With MACE-MPA-0 (machine-learned potential), we obtain for tetragonal Cu2La2Se5 (P42/m) a K_0 of 56 GPa.
With PBEsol, we obtain for Ag4NpO5 (I4/m) a K_0 of 92 GPa.
Calculations on orthorhombic LaFeO3 (lanthanum iron oxide) (Imma) with r²SCAN yield a K_0 of 179 GPa. Experimentally, LaFeO3 (Pnma) has a bulk modulus of 172 GPa (high-pressure diffraction).
Calculations on orthorhombic GaIrLaSi (Cmcm) with MACE-MPA-0 (machine-learned potential) yield a K_0 of 85 GPa.
Calculations on rhombohedral SrRaSTe (R3m) (constrained to the BaSrSTe lattice) with HSE06 yield a K_0 of 44 GPa.
Calculations on trigonal Zn2Ag2Sr3P4 (P-3m1) with PET-OMat-S (machine-learned potential) yield a K_0 of 58 GPa.
With PBEsol, we obtain for trigonal Si2Ge3C (P3m1) a K_0 of 89 GPa.
With PBEsol, we obtain for trigonal Ga6N2P3As (P3m1) a K_0 of 95 GPa.
Calculations on tetragonal ZnLiRbTe2 (I-4m2) with LDA yield a K_0 of 31 GPa.
Calculations on rhombohedral ZrMg2GeO6 (R3) with rigid-ion Morse (force field) yield a K_0 of 209 GPa.
With EAM (force field), we obtain for rhombohedral Ag4Ni3Mo (R3m) a K_0 of 122 GPa.
With SevenNet-0 (machine-learned potential), we obtain for tetragonal CuRh3Cr2 (P4/mmm) a K_0 of 220 GPa.
With PBEsol, we obtain for tetragonal Pb3Ir4FeLa2 (P-4m2) a K_0 of 128 GPa.
With PBEsol, we obtain for Ta3Nb2Fe (Cmmm) (spins ferromagnetic) a K_0 of 207 GPa.
Calculations on trigonal Hf6CN2 (P-31m) with PBEsol yield a K_0 of 171 GPa.
Calculations on tetragonal Ni3PtFe2Cr2 (I4mm) with r²SCAN (remark: doubtful: it relaxed to a cell whose proportions differ from the given one's by over 8%) yield a K_0 of 179 GPa.